Simulation summary

alpha-PbO was studied in optB88-vdW, where its cell volume per atom equals 21 A^3/atom. In the lab, it shows a volume of 19.83 Å³/atom (295 K, diffraction).